Calculated properties

ZrS2 in C2/m, neutral sulfur-site vacancy (site 2 of 3), 36-atom cell | LDA | theoretical largest spacing between adjacent energy levels near the Fermi level 1.042 eV | theoretical occupied-unoccupied gap 0.000 eV; vs experiment: undoped ZrS2 (phase not stated): band gap = 1.7 eV (bulk)
ordered Hg0.2Zn0.8S in I-4, neutral antisite mercury on the sulfur sublattice (next to 4 Zn), 30-atom cell | DD-PBE0 | theoretical largest spacing between adjacent energy levels near the Fermi level 2.417 eV
Y2C3N6 in C2/m | HSE | theoretical largest spacing between adjacent energy levels near the Fermi level 3.570 eV | theoretical occupied-unoccupied gap 3.570 eV
MgHgSe2 in Pmn21 | HSEsol | theoretical largest spacing between adjacent energy levels near the Fermi level 1.194 eV | theoretical occupied-unoccupied gap 1.194 eV
thortveitite-type In2Ge2O7 in C2/m | DD-r²SCANH | theoretical largest spacing between adjacent energy levels near the Fermi level 5.166 eV | theoretical occupied-unoccupied gap 5.166 eV; vs experiment: band gap = 4.43 eV
ordered Sc0.5Al0.5N in R3m, neutral nitrogen-site vacancy (next to 3 Al and 1 Sc), 32-atom cell | HSE | theoretical largest spacing between adjacent energy levels near the Fermi level 1.175 eV | theoretical occupied-unoccupied gap 0.000 eV
Na2ZrF6 in P-31m, neutral Zr interstitial, 27-atom cell | HSE | theoretical largest spacing between adjacent energy levels near the Fermi level 5.837 eV | theoretical occupied-unoccupied gap 1.109 eV | M_tot per cell 2 Bohr magnetons | highest spin moment of any atom 0.670 Bohr magnetons
TaBa3NaO6 in R-3c, antimony replacing tantalum, 1 in 4 | DD-PBE0 | theoretical largest spacing between adjacent energy levels near the Fermi level 5.844 eV | theoretical occupied-unoccupied gap 5.844 eV
cubic AlN in F-43m, silver replacing aluminum, 1 in 27 | PBEsol+U | theoretical largest spacing between adjacent energy levels near the Fermi level 2.171 eV | theoretical occupied-unoccupied gap 0.000 eV; vs experiment: undoped AlN (zincblende, F-43m): band gap = 5.34 eV
Mo3S3Se2Te in P1 | HISS | theoretical largest spacing between adjacent energy levels near the Fermi level 1.417 eV | theoretical occupied-unoccupied gap 1.417 eV
Mg2C3 in C2/m, antimony replacing magnesium, 1 in 24 | LAK | theoretical largest spacing between adjacent energy levels near the Fermi level 1.477 eV | theoretical occupied-unoccupied gap 0.000 eV
InZn3CuS5 in P1, gallium replacing indium (site 1 of 2), 1 in 4 | HSE | theoretical largest spacing between adjacent energy levels near the Fermi level 2.296 eV | theoretical occupied-unoccupied gap 2.296 eV
HfI4 in P2/c, zirconium replacing hafnium, 25% Zr | rMGGAC | theoretical largest spacing between adjacent energy levels near the Fermi level 2.586 eV | theoretical occupied-unoccupied gap 2.586 eV
SnCu2MgTe4 in I-42m, hafnium replacing tin, 1 in 4 | M06-SX | theoretical largest spacing between adjacent energy levels near the Fermi level 1.391 eV | theoretical occupied-unoccupied gap 1.391 eV
BaRuSbO6 in P312, neutral Cu interstitial, 27-atom cell | r²SCAN | theoretical largest spacing between adjacent energy levels near the Fermi level 1.323 eV | theoretical occupied-unoccupied gap 0.542 eV
Al5In2P4As3 in R3m | GGA-PBEsol | theoretical largest spacing between adjacent energy levels near the Fermi level 0.667 eV | theoretical occupied-unoccupied gap 0.667 eV
Pb5Mg2S5Se2 in Cm, tellurium replacing sulfur (site 5 of 5), 1 in 15 | HSE | theoretical largest spacing between adjacent energy levels near the Fermi level 0.711 eV | theoretical occupied-unoccupied gap 0.711 eV
chalcopyrite AlCuSe2 in I-42d, arsenic replacing copper, 1 in 10 | r²SCAN | theoretical largest spacing between adjacent energy levels near the Fermi level 1.072 eV | theoretical occupied-unoccupied gap 1.072 eV; vs experiment: undoped AlCuSe2 (I-42d): band gap = 2.67 eV (direct)
TiSn2O4 in P42/mbc, scandium replacing tin, 1 in 8 | GGA-PBEsol | theoretical largest spacing between adjacent energy levels near the Fermi level 0.855 eV | theoretical occupied-unoccupied gap 0.000 eV; vs experiment: TiSn2O4 (P42/mbc): optical gap = 1.5 eV (roughly, the onset of the photovoltage, at an unstated temperature, by surface photovoltage spectroscopy, on a powder)
Ga4SrO7 in C2/c | PBE0 | theoretical largest spacing between adjacent energy levels near the Fermi level 5.051 eV | theoretical occupied-unoccupied gap 5.051 eV
Mn2MgO8, rhenium replacing manganese in a sheet, 1 in 6 | HSE | theoretical largest spacing between adjacent energy levels near the Fermi level 3.174 eV | theoretical occupied-unoccupied gap 3.174 eV
Pb2HgSr4 in R-3m, gallium replacing lead, 1 in 8 | r²SCAN0 (remark: doubtful) | theoretical largest spacing between adjacent energy levels near the Fermi level 0.961 eV | theoretical occupied-unoccupied gap 0.961 eV | M_tot per cell 1 Bohr magnetons
In4SiS4 in Cc, iodine replacing sulfur (site 3 of 4), 1 in 16 | HSE | theoretical largest spacing between adjacent energy levels near the Fermi level 0.651 eV | theoretical occupied-unoccupied gap 0.000 eV
GaIn2Sc5N8 in Cm | r²SCAN+D3(BJ) | theoretical largest spacing between adjacent energy levels near the Fermi level 1.634 eV | theoretical occupied-unoccupied gap 1.634 eV